{"formula": "Sr2GaNbO6", "sg": "I4/m", "xc": "DFT (r2SCAN)", "remark": "without LO-TO splitting", "highest phonon wavenumber at q = 0 (without LO–TO splitting) [cm-1]": 835}
{"formula": "TaTe4", "sg": "P4/mcc", "experiment": "TaTe4 (P4cc): volume = 28.89 Å³/atom (diffraction)", "xc": "r2SCAN+rVV10", "cell volume per atom [Å³ per atom]": 29}
{"formula": "RbHfF5", "sg": "Cmce", "xc": "r2SCAN, of the electrons alone, at long wavelengths", "refr. index": 1.513, "birefringence Δn": 0.018}
{"formula": "Cs2AgBiCl6 double perovskite", "sg": "Fm-3m", "xc": "DFT (r2SCAN)", "electron effective mass m* [m0]": 0.38}
{"formula": "Li3Be2I7", "sg": "C2", "xc": "r2SCAN+rVV10", "formation energy per atom [eV/atom]": -1.0}
{"formula": "MgHfH4", "sg": "P4/mmm", "xc": "DFT (r2SCAN)", "mass density [g/cc]": 6.69, "ΔE vs. competing phases [meV atom⁻¹]": 33, "cohesive energy (E_coh) [eV/atom]": 3.27, "density of states at the Fermi energy [per eV per atom]": 0.16}
{"formula": "Rb2GaCl7", "sg": "P21/m", "xc": "DFT (r2SCAN)", "formation energy per atom [eV/atom]": -1.5}
{"formula": "PbBrF", "sg": "P-6m2", "xc": "hybrid DFT (HSE06)", "calculated energy band gap [eV]": 3.6}